Calculated properties

1. Ni4NbZrSi4 (space group Cmmm, no. 65): MACE-MPA-0 (machine-learned potential) (remark: without LO-TO splitting) top zone-centre optical mode 477 cm^-1
2. ZrTiO4 (space group P21): r²SCAN a-axis lattice constant 4.984 Å, lattice constant b 5.069 Å, c-axis length 5.158 Å, ρ_calc 5.242 g/cm³, average nearest-neighbor distance ⟨dNN⟩ 1.992 Å, conventional unit-cell parameter β 99.11 °; vs measured: ZrTiO4 (orthorhombic, Pbcn): density 5.06 g/cm³
3. cubic perovskite BaMoO3: SCAN DOS within ~0.2 eV of EF 0.384 states/eV per atom
4. Mn2Fe2CoNi3 (space group P4mm, no. 99), under 20 GPa: GGA-PBE (remark: doubtful) spin polarisation in the vicinity of the Fermi level -2.81 %
5. CaTlInN2 (space group Cm, no. 8): GGA-PBE average electron effective mass 0.07 mₑ
6. zincblende zinc monoselenide: PBE+D3(BJ) bulk modulus B 63 GPa; vs measured: bulk modulus 62.4 GPa
7. PdNi (space group Pmmn): GGA-PBEsol V/N 13 Å^3/atom
8. Au2Pb (space group Fd-3m), +3.6% biaxial strain in the (110) plane, other dimensions held: SevenNet-0 (machine-learned potential) wavenumber of the lowest-lying optical phonon at the Brillouin zone centre (negative if imaginary) 16.17 cm^-1